Calculations on CuPt-ordered Ga₂AsP with HSE06 yield a calculated band gap of 1.86 eV. When Ga2AsP (alloy, F-43m) is measured, the band gap is 2.0 eV (300 K). Calculations on NiAsO₂ in R-3m, No. 166 with HSE06 yield a calculated band gap of 0.00 eV. Calculations on C₁₀H₁₁Cl₂NO₂ in Pc, No. 7 with HSE06 yield a calculated band gap of 3.37 eV. Calculations on Sn₃Ge₂Te₆ in R-3m, No. 166 with HSE06 yield a calculated band gap of 0.00 eV. Calculations on KCaFeCl₅ in C2/c, No. 15 with HSE06 yield a calculated band gap of 3.74 eV. Calculations on LiCrSnS4 in Imma with HSE06 yield a calculated band gap of 1.79 eV. With r2SCAN, we obtain for BaSrBiO₄ in I4mm, No. 107 a calculated band gap of 0.00 eV. With HSE06, we obtain for SrPaMoO₆ in P-31c, No. 163 a calculated band gap of 1.53 eV. With r2SCAN, we obtain for La₄PdSn in P2₁/m, No. 11 a calculated band gap of 0.00 eV. Calculations on matlockite-type barium hydride bromide with HSE06 yield a calculated band gap of 4.10 eV. With r2SCAN, we obtain for KLiPuO₃ in P2₁/m, No. 11 a calculated band gap of 0.79 eV. Calculations on Ga₂Se₅ in I4/m, No. 87 with HSE06 yield a calculated band gap of 2.28 eV. With r2SCAN, we obtain for Y₂Zn₂Al₃ in Cmcm, No. 63 a calculated band gap of 0.00 eV. Calculations on La₂MnRh₄As₃ in P-4m2, No. 115 with HSE06 yield a calculated band gap of 0.00 eV. Calculations on YAg₃Sc₂S₆ in C2/m, No. 12 with HSE06 yield a calculated band gap of 2.67 eV. With HSE06, we obtain for CsRb₃Zn₂F₉ in P-3m1, No. 164 a calculated band gap of 0.00 eV. Calculations on BaCa₂MnSe₄ in Cmcm, No. 63 with r²SCAN+rVV10 yield a calculated band gap of 1.92 eV. With HSE06, we obtain for C₁₂H₁₄N₂O in P2₁, No. 4 a calculated band gap of 5.18 eV. With HSE06, we obtain for RbRu(HF₂)F₄ in P1, No. 1 a calculated band gap of 2.72 eV. With r²SCAN+U, we obtain for MnPtTiO₆ in P-31c, No. 163 a calculated band gap of 1.05 eV. Calculations on BaRuRhGe2 in I-4m2 with r2SCAN yield a calculated band gap of 0.00 eV. With HSE06, we obtain for CrSnSe₃ in P2₁/m, No. 11 a calculated band gap of 0.00 eV. With r²SCAN+U, we obtain for RbSr₂CoO₄ in Cmcm, No. 63 a calculated band gap of 1.65 eV. Calculations on Ca₄Se₃ in R-3m, No. 166 with HSE06 yield a calculated band gap of 0.00 eV.